First-principles data

SrGaSiH in P3m1 by PBEsol (remark: without LO-TO splitting) => top zone-centre optical mode 1107 1/cm
cubic CTi, +1.6% biaxial strain in the (110) plane, other dimensions held by PBEsol (remark: without LO-TO splitting) => top zone-centre optical mode 524 1/cm
RhCoNiAl3 in P4mm by PBEsol (remark: without LO-TO splitting) => top zone-centre optical mode 397 1/cm
theta-TaN in P-6m2, +2.25% uniaxial strain along [1-100] by r2SCAN (remark: without LO-TO splitting) => top zone-centre optical mode 538 1/cm
GeSi2 in I-4m2 by PBEsol (remark: without LO-TO splitting) => top zone-centre optical mode 478 1/cm
ordered Cd0.5Mg0.5Se in P3m1 by PET-OMAD-S (machine-learned potential) (remark: without LO-TO splitting) => top zone-centre optical mode 267 1/cm
Cs2AgSbCl6 double perovskite in Fm-3m by PBEsol (remark: without LO-TO splitting) => top zone-centre optical mode 269 1/cm [measured: highest zone-centre phonon 288 cm⁻¹ (powder, Raman)]
NiAs-type PdTe, at 2 GPa by PBE (remark: without LO-TO splitting) => top zone-centre optical mode 176 1/cm
hexagonal CW by PBEsol (remark: without LO-TO splitting) => top zone-centre optical mode 622 1/cm
AsCHfZr in P3m1 by PBEsol (remark: without LO-TO splitting) => top zone-centre optical mode 531 1/cm
rock-salt ILi, +2% uniaxial strain along [001] by r2SCAN (remark: without LO-TO splitting) => top zone-centre optical mode 145 1/cm [measured: ILi (Fm-3m): highest zone-centre phonon 144 cm⁻¹ (film, far-infrared transmission)]
CMoV in I-4m2 by r2SCAN (remark: without LO-TO splitting) => top zone-centre optical mode 783 1/cm